DFT results

Task: estimate the PBEsol result for CdAt3 (C2).
Answer: incompressibility 7 GPa

Task: estimate the GFN1-xTB (tight binding) result for Sn3GeSi (R3m) (+3.6% shear, axes [1-100] and [0001]).
Answer: strain energy 2.179 meV per atom and shear stress 0.667 GPa

Task: estimate the WC result for antiperovskite Li3OBr (Pm-3m).
Answer: average volume per atom 12.6 Å³/atom
Measurements on it find a volume of 13.35 Å³/atom (diffraction).

Task: estimate the PET-OMat-S (machine-learned potential) result for TaV2Ge6 (C222).
Answer: incompressibility 141 GPa

Task: estimate the r2SCAN+rVV10 result for AlPSe4 (I-4) (fixed AlPS4 cell).
Answer: computed VBM–CBM gap 0.96 eV

Task: estimate the PET-OMAD-S (machine-learned potential) result for CsLiZnO2 (P3m1) (remark: without LO-TO splitting).
Answer: highest-frequency Γ mode without LO–TO splitting 535 1/cm

Q: What does r2SCAN give for Sr2AlAsO6 (Fm-3m) (uniaxial [111] strain of +2%, laterally clamped)?
A: The softest optical mode frequency at q = 0 (negative if unstable) is 115.1 1/cm, the relative permittivity ε_r (electronic contribution, averaged over directions) is 3.829 and the n_∞ (orientational average) is 1.957.

Task: estimate the SCAN result for Mo3Rh2Co (P-6m2) (pressurized to 8 GPa).
Answer: net magnetic moment μ 0.13 μB per atom